DFT results

compound & symmetry & case & functional & remark & result & measured \\
\hline
Sc$_{4}$TiO$_{4}$Se$_{4}$ & C2/m, #12 & - & MACE-MPA-0 (machine-learned potential) & - & lowest Γ-point phonon frequency excluding acoustic modes (imaginary reported as negative) 46.84 cm^-1 & - \\
NiAsO2 & P1 & - & r²SCAN & not the ground state & a-axis lattice constant 3.956 angstrom; unit-cell edge length b 5.188 angstrom; unit-cell parameter c 5.586 angstrom & - \\
Au$_{3}$Ag$_{2}$In(001) & P2/m, #10 & 12.8 Å thick & r²SCAN & - & E$_{surf}$ 0.8 J/m² & - \\
Pt$_{6}$Cu$_{5}$Al(010) & Cmmm, #65 & 17.6 Å thick & r²SCAN & - & E$_{vac}$ − E$_{F}$ 5.1 eV & - \\
Mg$_{2}$Hf$_{2}$Ti(110) & I4/mmm, #139 & 8.5 Å thick & r²SCAN & - & calculated VBM–CBM gap 0.0 eV & - \\
In2Al2P3Sb & R3m & As substituting for Sb, 1 in 4 & PBEsol & - & substitutional energy -0.8 eV & - \\
PtS2 & Pbca & sheet, 3 layers & HSE06 & - & calculated VBM–CBM gap 2.3 eV & PtS2 (1T layered, P-3m1): band gap = 1.03 eV (few layers, film, 3.8 nm, 77 K, STS) \\
CdGa$_{2}$SnO$_{6}$ & C2/c, #15 & bismuth incorporated on the tin sublattice (BiSn), 1 in every 4 substituted & r²SCAN & - & a-axis lattice constant 10.90 angstrom; unit-cell edge length b 9.296 angstrom; unit-cell parameter c 5.979 angstrom; average distance from the dopant site to its 6 nearest neighbors 2.243 angstrom; relative variation of the volume per atom 1.661 % & - \\
MgRh$_{4}$Zn$_{3}$(11-20) & R-3m, #166 & 6.4 Å thick & PET-MAD-S 1.6 (machine-learned potential) & - & E$_{surf}$ 1.8 J/m² & - \\
W$_{6}$Mo(010) & Fmmm, #69 & 8.9 Å thick & PBEsol & - & E$_{surf}$ 3.5 J/m² & - \\
ThNAt & P4/nmm, #129 & 2D sheet, 2-layer slab & MS0 & - & electron effective mass 0.54 m0 & - \\
Zr$_{2}$Ti$_{2}$C$_{3}$(010) & C2/m, #12 & 8.1 Å thick & PBEsol & - & E$_{surf}$ 3.1 J/m² & - \\